compound  symmetry  case  method  remark  result  measured
Pb3HgSn2S6  C2/m  -  PBEsol+U  -  calculated E_g (direct) 0.249 eV  -
Cs3ClBr2  P-3m1  -  DFT (r2SCAN)  -  lowest optical-branch frequency at the BZ center (negative for an imaginary mode) 39.04 1/cm  -
cobalt monosulfide  P63/mmc  in the TaS lattice  mBEEF  -  net magnetization 0.50 Bohr magnetons per atom  -
AlSc3O6  R3  -  DFT (LDA)  doubtful: it includes the strain energy of another functional's geometry  formation energy per atom -3.74 eV per atom  -
PdAuZn  Cm  (001)-plane biaxial strain: -1.5%  hybrid DFT (HSE06)  -  V/N 15.2 Å^3/atom  -
TiPd2Sn  I4/mmm  -  DFT-PBEsol  -  calculated electronic band gap 0.00 eV  -
HfNi2Si2  I4/mmm  -  DFT-PBEsol  -  intrinsic resistivity at 300 K 12.0 micro-ohm cm  -
Hf6N2O  P-31m  under an applied pressure of 5 GPa  HISS  -  N(E) within ~0.2 eV of E_F 0.480 states/eV per atom  -
Mg2SiGeO6  C2/m  -  evGW@r²SCAN  -  calculated electronic band gap 7.17 eV  -
dicobalt silicide  Fm-3m  -  r²SCAN+SOC  -  N(E) within ~0.2 eV of E_F 1.259 states/eV per atom; highest spin magnetic moment among all atomic sites 0.484 μB; largest magnitude of the atomic orbital moment μ_L 0.035 μB  -
Ba2SrS3  Immm  -  SOGGA11  -  V/N 32.1 Å^3/atom  -
CaMnF6  R-3  (0001)-plane biaxial strain: +0.5%  DFT (r2SCAN)  doubtful: it relaxed to a cell whose proportions differ from the given one's by over 8%  highest spin magnetic moment among all atomic sites 2.568 μB; energy relative to the unstrained structure 0.039 meV/atom; mean in-plane normal stress in the tension-positive convention 0.083 GPa  -
indium(I) selenide  P-3m1  -  BEEF-vdW  -  V/N 31.8 Å^3/atom  -
VNO2F6  Cmmm  under an applied pressure of 4 GPa  PET-OMat-S+D3(BJ) (machine-learned potential)  without LO-TO splitting  top zone-centre optical mode 2461 1/cm  -
ordered Cd0.5Zn0.5S0.5Se0.5  P3m1  -  DSH  -  calculated E_g (direct) 2.319 eV  Cd0.5Zn0.5S0.5Se0.5 (wurtzite, P63mc): band gap = 2.43 eV (film, 300 K, optical transmission)
ScBiSb2Se2Te4  Pm  +0.5% biaxial strain in the (010) plane  r²SCAN+D3(BJ)  without LO-TO splitting  top zone-centre optical mode 232 1/cm  -